First-principles data

compound, space group, case, observed, functional, result
AgCu₅Sb₂, #38, "(001) biaxial strain, ε = -1%", -, DFT-PBE, longest center-to-vertex distance in the Sb coordination polyhedron 3.320 Å; ε_⊥ (normal to the (001) plane) 1.696 %
8H-SiC, #186, "(0001) biaxial strain, ε = -1.5%", "unstrained SiC (8-layer polytype, P63mc): band gap 2.8 eV (optical)", PBE+D2, computed E_g 1.70 eV
tetragonal SrSnO₃, #140, +0.75% axial strain in the [001] direction, -, PET-OMat-S (machine-learned potential), elastic strain energy 0.508 meV/atom; uniaxial tensile stress (negative in compression) 1.570 GPa
Cs₂PbSnCl₆, #83, -1% axial strain in the [110] direction, -, PET-OMAD-S+D3(BJ) (machine-learned potential), volume per atom 32.2 Å³ per atom
Mn₃Pd₃AsP₂, #174, -, -, MS2, magnetic moment per atom 1.24 Bohr magnetons per atom
rocksalt BaS, #225, -, volume 32.58 Å³/atom (diffraction), SevenNet-l3i5+D3(BJ) (machine-learned potential), volume per atom 32.6 Å³ per atom
GeTa₂C₂Sn, #156, "(0001) biaxial strain, ε = +0.5%", -, DFT-PBE, "density of states within about 0.2 eV of the Fermi energy 0.539 states/eV per atom; elastic strain energy 0.672 meV/atom; average in-plane normal stress (+ tensile, − compressive) 1.066 GPa"
ThCN, #12, "(100) biaxial strain, ε = +1%", -, DFT-HSE06, computed E_g 2.83 eV